Computed values

| Crystal | Space group | System | Theory | Remark | Result | expt. |
|---|---|---|---|---|---|---|
| As2 In3 Sb1 | Cmc2<sub>1</sub>, no. 36 | - | PET-OMAD-S (machine-learned potential) | - | volume 30.3 Å³/atom | - |
| As1 Bi1 La2 | R-3m, no. 166 | - | DFT (PBEsol) | - | volume 31.7 Å³/atom | - |
| Ir5 Ti1 | Cmmm, no. 65 | - | PET-OMat-S (machine-learned potential) | - | shear modulus (Hill average) 181.3 GPa; Young's modulus (Hill average) 451.9 GPa; Poisson's ratio (Hill average) 0.246; longitudinal speed of sound in a polycrystal 5.302 km/s; transverse speed of sound in a polycrystal 3.077 km/s; elastic Debye temperature 416.1 K | - |
| Rh2 Sb1 | Fm-3m, no. 225 | - | SevenNet-l3i5 (machine-learned potential) | - | formation energy -0.36 eV/atom | - |
| cinnabar-type cadmium(II) telluride | P3<sub>1</sub>21, no. 152 | under uniaxial strain of +1% in the [1-100] direction, other dimensions fixed | DFT (LDA) | without LO-TO splitting | highest zone-center phonon frequency 194 cm-1 | unstrained CdTe (F-43m): highest zone-centre phonon = 141 cm⁻¹ (Raman scattering) |
| Heusler Rh<sub>2</sub>CuSn | - | - | HSEsol | - | theoretical band gap 0.00 eV | - |
| Au2 Y3 | Cmmm, no. 65 | - | DFT (r2SCAN) | - | density 8.220 g/cm³; mean distance to the nearest neighbour 2.965 Å; lattice constant a 4.651 Å; lattice constant b 15.18 Å; lattice constant c 3.779 Å; mean distance from the Au site to its 9 nearest neighbours 3.014 Å | - |
| C1 N3 Nb1 Ti3 | R3m, no. 160 | - | DFT (PBEsol) | - | volume 9.8 Å³/atom | - |
| WIr2Si2 | P-3m1 | - | OFR2 | - | density of states within about 0.2 eV of the Fermi level 0.685 states/eV per atom | - |
| Cu1 Ni1 Pt1 Sc1 | Pmmm, no. 47 | - | WC | - | density of states within about 0.2 eV of the Fermi level 0.245 states/eV per atom; mean Fermi velocity 3.692 10⁵ m/s | - |
| Be3 Cd1 Se1 Te3 | Amm2, no. 38 | - | r²SCAN+SOC | - | mean electron effective mass 0.22 m_e | - |
| ThCr2Si2-type SrCo2Si2 | I4/mmm | - | DFT (PBEsol) | - | formation energy -0.58 eV/atom | - |
| Ge2 H6 K1 Na1 | Pm, no. 6 | - | DFT (r2SCAN) | - | static dielectric constant 8.7 | - |
| Al1 Bi1 Li1 O6 Sc1 | R3, no. 146 | - | DFT (r2SCAN) | - | volume 11.0 Å³/atom | - |
| H6 Li2 O6 Pt1 | P-3, no. 147 | (0001) biaxial strain, ε = -2.25% | MACE-MPA-0+D3(BJ) (machine-learned potential) | without LO-TO splitting | highest zone-center phonon frequency 3307 cm-1 | - |
| Ba1 Mg3 Te4 | P6<sub>3</sub>/mmc, no. 194 | - | SevenNet-0 (machine-learned potential) | - | shear modulus (Hill average) 19.22 GPa; Young's modulus (Hill average) 49.98 GPa; elastic constant C11 65.87 GPa; elastic constant C12 29.55 GPa; elastic constant C13 28.85 GPa; elastic constant C33 68.94 GPa | - |
| Cd4 S1 Se3 | P-43m, no. 215 | - | DFT (PBEsol) | - | volume 27.3 Å³/atom | - |
| NbAl2Mn3 | P4/mmm | - | PET-OMat-S (machine-learned potential) | - | formation energy -0.22 eV/atom | - |
| L10 CoPt | P4/mmm, no. 123 | - | hybrid DFT (HSE06) | doubtful: the cell isn't fully relaxed | volume 14.2 Å³/atom | volume = 13.34 Å³/atom (diffraction) |
| Pb4SnS5 | C2/m | - | PET-MAD-S 1.6 (machine-learned potential) | - | volume 26.4 Å³/atom | - |
| Ca2 In3 Sn1 | Cm, no. 8 | - | r²SCAN+SOC | - | volume 27.6 Å³/atom | - |
| CoPtSi4 | P4/mmm | - | HISS | doubtful: the cell and its end members may not have kept one structure | energy of mixing from CoSi2 and PtSi2 in the Fm-3m structure -27.25 meV/atom | - |
| Mg4LaCd | P4/mmm | - | HISS | without LO-TO splitting | highest zone-center phonon frequency 229 cm-1 | - |
| HfTaC2 | R-3m | - | rev-vdW-DF2 | - | density of states within about 0.2 eV of the Fermi level 0.277 states/eV per atom; mean Fermi velocity 7.492 10⁵ m/s | - |
| Cd3 S3 Se2 Zn2 | R3m, no. 160 | - | DFT (r2SCAN) | - | volume 24.3 Å³/atom | - |
| lonsdaleite elemental silicon | - | (11-20) biaxial strain, ε = +2% | DFT (r2SCAN) | - | volume 20.8 Å³/atom | unstrained Si (Fd-3m): volume = 20.02 Å³/atom (298 K, diffraction) |
| Au2 Ca1 Ga2 Sc1 | P-3m1, no. 164 | - | DFT (PBEsol) | - | elastic constant C33 89.55 GPa; elastic constant C44 32.94 GPa; Poisson's ratio (Hill average) 0.259; longitudinal speed of sound in a polycrystal 3.979 km/s; transverse speed of sound in a polycrystal 2.269 km/s; elastic Debye temperature 278.4 K | - |
| ReAg8 | I4/mmm | on the lattice of RePt8 | r²SCAN+rVV10 | - | theoretical band gap 0.00 eV | - |
| Cd1 Hg2 S4 Zn1 | R3m, no. 160 | - | PET-OMat-S (machine-learned potential) | - | bulk modulus 54 GPa | - |
| As3 N1 Y4 | Pm-3m, no. 221 | - | optB86b-vdW | - | highest zone-centre vibration of the computed cell 243.3 cm⁻¹ | - |
| Cd1 Li4 N2 | R-3m, no. 166 | - | DFT (LDA) | - | mean electron effective mass 0.62 m_e | - |
| Zn3Se2Te | P3m1 | - | DFT (PBEsol) | - | elastic Debye temperature 254.4 K | - |